First-principles data

DFT-r2SCAN run on Y6IrO12 (R-3), neutral O interstitial, 38-atom cell, from the pure elements finished: formation energy = 1.3 eV
DFT-r2SCAN run on hexagonal Ta₂Nb₄CN₅ (P-6m2, #187), V(C)⁰ defect, relative to the pure elements, supercell of 48 atoms finished: formation energy = 2.3 eV
DFT-HSE06 run on cubic YIn₇ (Fm-3m, #225), Tl(In) defect (next to 10 In and 2 Y), 1 out of 28 finished: near-Fermi-level density of states (DOS, window half-width ≈ 0.4 eV) = 0.426 states/eV per atom
DFT-r2SCAN run on TaMn2Ge (P4/mmm) finished: elastic stiffness coefficient c13 = 162.3 GPa, elastic stiffness coefficient c33 = 119.8 GPa, elastic stiffness coefficient c44 = 144.4 GPa, maximum local spin moment = 0.664 μ_B, Hill-averaged Poisson ratio = 0.285
PBEsol+DMFT run on SrPdF5 (C2/c) finished: largest long-lived d-shell local moment in the paramagnetic state = 0.878 μ_B, largest instantaneous d-electron local moment = 1.155 μ_B
optB88-vdW run on rhombohedral RuIrNi₂Al₄ (R-3m, #166), Cu(Ir) defect, 1 out of 4 finished: near-Fermi-level density of states (DOS, window half-width ≈ 0.4 eV) = 0.442 states/eV per atom
DFT-r2SCAN run on orthorhombic Y₄Sb₃Te (Cmmm, #65) finished: calculated energy band gap = 0.0 eV
DFT-HSE06 run on HgZnSe2 (Pna21), (100) surface, 7.2 Å film finished: electron affinity χ = 4.2 eV
DFT-PBEsol run on (100)-oriented tetragonal PuPd₂Si₂ surface (I4/mmm, #139), thickness t = 8.1 Å (remark: not the ground state) finished: near-Fermi-level density of states (DOS, window half-width ≈ 0.2 eV) = 2.016 states/eV per atom, electron spin polarization in an energy window around E_F = 70.80 %, maximum local spin moment = 5.374 μ_B
DFT-PBEsol run on Ti4NbAl5 (Cm), Si substituting for Al (next to 6 Al, 2 Nb and 4 Ti), 1 in 15 finished: near-Fermi-level density of states (DOS, window half-width ≈ 0.4 eV) = 0.767 states/eV per atom
mTASK run on rhombohedral NaSrPb₃B₃N₆ (R-3m, #166) finished: hole effective mass (harmonic mean over directions) = 0.431 m_0
DFT-r2SCAN run on triclinic SiO₂ (P1, #1) finished: a-axis lattice constant = 4.917 angstrom, unit-cell parameter b = 7.087 angstrom, cell parameter along the c axis = 7.093 angstrom
DFT-HSE06 run on trigonal Au₂Cu₂Sn₃Bi (P3m1, #156), Sn(Au)⁰ defect (next to 3 Bi, 2 Cu and 3 Sn), relative to the pure elements, supercell of 32 atoms (remark: doubtful: it includes the strain energy of another functional's geometry) finished: formation energy = 1.0 eV
DFT-PBEsol run on orthorhombic Ta₂Ru₃Co₃ (Pmm2, #25) finished: near-Fermi-level density of states (DOS, window half-width ≈ 0.4 eV) = 1.126 states/eV per atom
DFT-HSE06 run on (100)-oriented tetragonal Ag₃Te surface (I4/mmm, #139), thickness t = 4.3 Å finished: calculated minimum vertical band gap = 0.705 eV
TPSS run on (100)-oriented monoclinic BaSn₂Te₃ surface (C2/c, #15), thickness t = 14.0 Å (remark: doubtful: it includes the strain energy of another functional's geometry) finished: surface energy γ = 0.2 J m-2
DFT-r2SCAN run on monoclinic Al₅S₆ (C2/m, #12) finished: calculated energy band gap = 0.0 eV
DFT-PBEsol run on rhombohedral V₃Mn₂Al₂ (R-3m, #166), Vac(Al)⁰ defect, 28 atoms/cell finished: near-Fermi-level density of states (DOS, window half-width ≈ 0.4 eV) = 0.892 states/eV per atom, electron spin polarization in an energy window around E_F = -12.38 %, total spin moment per cell = 5.088 μ_B, maximum local spin moment = 1.936 μ_B
vdW-DF run on tetragonal PdO (P4₂/mmc, #131), V(O)⁰ defect, 32-atom simulation cell, O-rich chemical potentials (remark: doubtful: it includes the strain energy of another functional's geometry) finished: formation energy = 1.9 eV
optB88-vdW run on Ba2As (I4/mmm), (100) surface, 9.8 Å film (remark: doubtful: it includes the strain energy of another functional's geometry) finished: surface energy γ = 0.4 J m-2
DFT-r2SCAN run on chalcopyrite CdSiP₂, Mn(Cd) defect, 1 out of 10 finished: energy of substitution = -0.3 eV
DFT-PBEsol run on (100)-oriented monoclinic Pt₂AuAg₈ surface (C2/m, #12), thickness t = 21.0 Å finished: workfunction = 5.0 eV
DFT-r2SCAN run on orthorhombic Ca₂SnSe₄ (Pbam, #55) finished: E_f = -1.5 eV atom⁻¹
DFT-r2SCAN run on Hf2TiNi4Ge4 (Immm), neutral Ni-on-Ge antisite (9-fold site), 33-atom cell finished: near-Fermi-level density of states (DOS, window half-width ≈ 0.4 eV) = 0.502 states/eV per atom
vdW-DF-C09 run on orthorhombic RuB₂ (Pmmn, #59) finished: near-Fermi-level density of states (DOS, window half-width ≈ 0.4 eV) = 0.254 states/eV per atom
PET-OMat-S (machine-learned potential) run on (010)-oriented orthorhombic Ti₂Pd₃ surface (Cmcm, #63), thickness t = 4.7 Å finished: surface energy γ = 1.4 J m-2
DFT-r2SCAN run on Mg₂SeI₂, V(Se)⁰ defect in a sheet, 35 atoms/cell finished: valence band maximum below the vacuum level = 4.8 eV
DFT-r2SCAN run on (0001)-oriented rhombohedral Rh₃In₄ surface (R-3m, #166), thickness t = 14.5 Å finished: near-Fermi-level density of states (DOS, window half-width ≈ 0.2 eV) = 0.465 states/eV per atom
PET-OMat-S (machine-learned potential) run on hexagonal InSb₂ (P6/mmm, #191) finished: atomic volume = 29 Å3/atom
DFT-HSE06 run on orthorhombic In₃GaP₄ (Pmm2, #25), V(Ga)⁰ defect, 32 atoms/cell finished: calculated maximum gap around the Fermi energy = 1.028 eV, calculated electronic gap between occupied and empty levels = 0.000 eV, total spin moment per cell = 1 μ_B, maximum local spin moment = 0.204 μ_B; vs measured: In0.75Ga0.25P (P63mc): band gap = 1.6 eV (nanostructure, 10 K, photoluminescence assigned to band-to-band emission)
DFT-HSE06 run on cubic PdZn₇ (Fm-3m, #225), Oᵢ⁰ defect, 32 atoms/cell finished: near-Fermi-level density of states (DOS, window half-width ≈ 0.4 eV) = 0.197 states/eV per atom
MS-PBEl run on tetragonal YC₂ (I4/mmm, #139), F(C) defect, 1 out of 16 (remark: doubtful: it includes the strain energy of another functional's geometry) finished: energy of substitution = -2.0 eV